Formula & Space group & Case & Theory & Remark & Calculated bandgap [eV] & measured \\
\hline
SrAuAg (11-20) & P-6m2 & 4.7 Å film & hybrid DFT (HSE06) & - & 0.0 & - \\
Hg2MnTcF12 & C2/m & - & HSE06+D3(BJ) & doubtful: the cells may be in different spin or electronic states, so their differences needn't come from the stated change & 1.1 & - \\
NaMnCl3 & R-3 & - & HSE12s & - & 5.6 & - \\
InSnSb & F-43m & - & DFT (LDA) & - & 0.0 & - \\
half-Heusler HfRhAs (110) & F-43m & 8.5 Å film & DFT (r2SCAN) & - & 0.0 & - \\
Sc4RhAg3 & P4/mmm & - & hybrid DFT (HSE06) & - & 0.0 & - \\
CsK2Cl3 & Immm & - & HSE12 & - & 6.6 & - \\
TiRuRhIn (110) & F-43m & 6.6 Å film & DFT (PBEsol) & - & 0.0 & - \\
Cs3RbF8 & Immm & - & HISS+SOC & - & 0.0 & - \\
NbRh (001) & Pmma & 14.4 Å film & DFT (PBEsol) & - & 0.0 & bulk NbRh (L1_0, P4/mmm): band gap 0 eV (a metal, no gap) \\
Hf2VN3 & P-3m1 & - & hybrid DFT (HSE06) & doubtful & 0.0 & - \\
WPt2Ni & I4/mmm & - & rev-vdW-DF2 & - & 0.0 & - \\
Co2Ni3Cu & P-3m1 & - & SOGGA & - & 0.0 & - \\
CoAu2CuSn4 (11-20) & P3m1 & 4.1 Å film & hybrid DFT (HSE06) & - & 0.0 & - \\
Hf3ZrPd4Ge4 & Pm & - & DFT (PBEsol) & - & 0.0 & - \\
strontium yttrium oxide & Cmcm & - & DD-PBE0 & - & 5.3 & SrY2O4 (Pnma): band gap 6.1 eV (vacuum-ultraviolet reflectance) \\
Mg5La6Ag (100) & Cmmm & 8.2 Å film & hybrid DFT (HSE06) & - & 0.0 & - \\
MgTaIrZn (110) & F-43m & 17.7 Å film & DFT (r2SCAN) & - & 0.0 & - \\
HfRuFeGa (110) & F-43m & 8.6 Å film & HISS & - & 0.0 & - \\
Sb2Se2Te & Cm & - & HSEsol & - & 0.6 & - \\
potassium polonide (111) & Fm-3m & 14.3 Å film & hybrid DFT (HSE06) & - & 2.3 & - \\
rhombohedral CrCl3 & R-3 & sheet, 1 layer & r2SCAN+rVV10 & - & 2.5 & CrCl3 (2D monolayer of edge-sharing CrCl6 octahedra, R-3): band gap 2.68 eV (monolayer, film, 4.3 K, scanning tunnelling spectroscopy) \\
K2Pd2CoS4 (110) & Fmmm & 5.3 Å film & DFT (LDA) & - & 0.0 & - \\
EuZn2Sn2 & P4/nmm & (100) surface, 6.8 Å film & hybrid DFT (HSE06) & - & 0.0 & - \\
InAl2P2Sb (100) & I-4m2 & 6.2 Å film & LAK & - & 0.4 & - \\
germanium ditelluride (001) & C2/c & 11.5 Å film & DFT (PBEsol) & - & 0.2 & GeTe2 (phase not stated): optical gap 0.84 eV (film, annealed at 80 °C, partly crystallised, Tauc plot) \\
Sc3SbSe2 (010) & C2/c & 11.7 Å film & r2SCAN+SOC & - & 0.0 & - \\
Ba2AgAuO4 & P4/mmm & - & DFT (LDA) & - & 0.0 & - \\
ZrSn3Te8 & P2/m & - & HSE06+D3(BJ) & - & 0.0 & - \\
MnFe3Ni & Fmm2 & - & MVS & - & 0.0 & - \\
Y4In5Se3 & C2/m & - & BLYP & - & 0.0 & - \\
Os2Sb2TeS & P-1 & - & AM05 & - & 0.6 & - \\